Computed values

Formula	Symmetry	Case	Method	Result	measured
fluorite-type LuH2	Fm-3m	-	rVV10	a-axis lattice constant 5.040 angstrom	a = 5.033 Å (fluorite type)
hexagonal Ti2CS	P6_3/mmc	-	SCAN	modulus of elasticity in shear (isotropic) 143 GPa; effective isotropic Young modulus Y 344 GPa; polycrystalline Poisson's ratio ν 0.201; second-order elastic constant C11 356 GPa; second-order elastic constant C12 103 GPa; second-order elastic constant C13 106 GPa	shear modulus = 125 GPa (hexagonal 211 MAX phase, ceramic, 300 K, ultrasonic echo-pulse), Young's modulus = 293 GPa (polycrystal, sound velocity), Poisson's ratio = 0.16 (211 MAX phase)
rock-salt ZrC	Fm-3m	-	PET-OMATPES (a learned potential that was trained on r²SCAN), at its own relaxed structure and not DFT's	ΔHf -1.0 eV/atom	formation enthalpy = -201.1 kJ/mol, or -1.042 eV/atom (298 K)
monoclinic HfO2	P21/c	on the r2SCAN structure	DD-RSH-CAM with spin-orbit coupling	calculated smallest direct gap 6.85 eV	smallest direct gap = 5.61 eV (monoclinic, powder, 300 K, diffuse reflectance)